Computed values

Calculations on NaAu(IO3)4 (C2) with at 0 K, r2SCAN yield a largest clamped electro-optic coefficient of 10.68 pm/V, a max. n³r^S of 79.5 pm/V and a maximum clamped electro-optic figure of merit n³r/ε (ε along the field) of 8.76 pm/V. With r2SCAN+rVV10, we obtain for epsilon-vanadyl phosphate (Cc, no. 9) a V/N of 11 Å^3/atom. In experiments on VO(PO4) (Pnma), the volume is 11.87 Å³/atom (diffraction). Calculations on KNi₂CoO₆ (P3̄1m, no. 162) (temperature: 300) with Boltzmann equation in PET-MAD, on a structure that the potential relaxed and DFT didn't yield an average phonon thermal conductivity at 300 K from Boltzmann transport with an ML potential of 31.62 W m⁻¹ K⁻¹, a maximum directional lattice thermal conductivity κ_lat at T = 300 K (BTE with MLIP force constants) of 46.63 W m⁻¹ K⁻¹, a smallest principal value of the MLIP-based BTE lattice thermal conductivity tensor at 300 K of 1.60 W m⁻¹ K⁻¹, an anisotropy factor κ_lat(max)/κ_lat(min) at T = 300 K from the BTE with MLIP force constants of 29.20, an average lattice thermal conductivity without isotope scattering at 300 K from the Boltzmann transport equation with a machine-learned interatomic potential of 33.56 W m⁻¹ K⁻¹ and an average phonon broadening relative to mode frequency at 300 K from the BTE with a machine-learning force field of 0.9 %. With r2SCAN meta-GGA, we obtain for CaSnF₆ (R3̄, no. 148) a total magnetic moment per atom of 0.0 Bohr magnetons per atom. Calculations on Zr₂Ag (I4/mmm, no. 139) with r2SCAN meta-GGA yield a mean absorption cross section per unit volume of a small sphere in water at wavelengths from 700 to 1350 nm of 4.2 μm² per μm³ and a mean absorption cross section per unit volume of a small sphere in water at wavelengths from 400 to 700 nm of 13.2 μm² per μm³. Calculations on Si2As6O7 (R-3) with r2SCAN with independent particles and HSE06's gap, where absorption reaches 1 per μm (remark: by direct transitions alone, 0.18 eV above the indirect gap) yield an E(α = 1 μm⁻¹) of 3.44 eV. Calculations on AgPbMgF₇ (Pnma, no. 62) with r2SCAN meta-GGA yield an enthalpy of formation of -2.4 eV/atom. With r2SCAN meta-GGA, we obtain for Ag₂TaNbO₆ (R3, no. 146) a calculated density of 7.98 g/cm³, a decomposition energy (negative if stable) of 10 meV per atom and an energy of cohesion of 5.87 eV/atom. Calculations on KTlO (Pnma, no. 62) with r2SCAN meta-GGA yield a pressure derivative of the average refractive index (dn/dP) of 26.22 10⁻³ per GPa, a highest photoelastic stress coefficient of 22.94 per TPa, a maximum acousto-optical figure of merit n⁶p²/(ρv³) for longitudinal sound waves of 61.34 10⁻¹⁵ s³/kg and a largest Brillouin scattering figure of merit n⁷p²/ρv of 361 10⁻⁹ m² s/kg. Calculations on sodium yttrium oxide (R3̄m, no. 166) with DD-r2SCANH with spin-orbit coupling yield a bandgap difference (lowest direct − fundamental, DD-r2SCANH) of 0.00 eV. Calculations on RaAc₂Te₃S₃ (P2₁/m, no. 11) with r2SCAN+rVV10 yield a V/N of 30 Å^3/atom. With Boltzmann equation in PET-OMAD (on a structure that the potential relaxed and DFT didn't), we obtain for GeSi (F-43m) (temperature: 300) a phonon mean free path at 50% cumulative lattice thermal conductivity at 300 K (BTE, machine-learning potential) of 843.6 nm.